Computed values

At the Tersoff (force field) level, rhombohedral SiC (R3m, no. 160) (at 9 GPa) (remark: doubtful: it relaxed to a cell whose proportions differ from the given one's by over 8%) shows an average volume per atom of 10.3 Å³ per atom. Experiment gives SiC (P3m1) at ambient pressure a volume of 10.35 Å³/atom (diffraction).
At the r2SCAN level, orthorhombic Ru3IrO8 (Cmmm, no. 65) (+2% (010) biaxial strain, out-of-plane dimension fixed) shows a mean nearest-neighbour (NN) spacing of 1.968 Å and a minimum first-shell distance around O of 1.946 Å.
At the vdW-DF-C09 level, hexagonal SrReO3 (P6_3mc, no. 186) shows a density of states within about 0.2 eV of the Fermi energy of 0.437 states/eV per atom.
According to HSE06, tetragonal PbTi2SnO6 (P4/mmm, no. 123) (at 1.5 GPa) has a calculated energy band gap of 2.25 eV.
At the PBE level, rutile VO2 (uniaxially strained by +3% along [100], zero transverse strain) shows a density of states within about 0.2 eV of the Fermi energy of 0.492 states/eV per atom, a degree of spin polarisation around E_F of 97.75 % and a highest spin magnetic moment among all atomic sites of 1.188 Bohr magnetons.
At the PBEsol level, tetragonal La2O3 (P-4m2, no. 115) shows a single-crystal elastic constant C33 of 161.9 GPa, a single-crystal elastic constant C44 of 24.35 GPa, a ν_VRH of 0.323, a speed of sound (longitudinal, polycrystalline) of 5.000 km s⁻¹, a v_t (polycrystal) of 2.554 km s⁻¹ and a Debye temperature Θ_D from the average sound velocity of 324.2 K. In experiments on La2O3 (P-3m1), the Debye temperature is 433 K.
According to PET-OMAD-S (machine-learned potential), trigonal Cd2ZnSeTe2 (P3m1, no. 156) (+1.5% (0001) biaxial strain) has an E(ε) − E(0) of 3.355 meV atom⁻¹ and an average in-plane stress (tensile positive) of 1.178 GPa.
According to PET-MAD-S 1.6 (machine-learned potential), rhombohedral ordered Ga0.5Al0.5N (R3m, no. 160) has a wavenumber of the lowest-lying optical phonon at the Brillouin zone centre (negative if imaginary) of 186.3 cm⁻¹.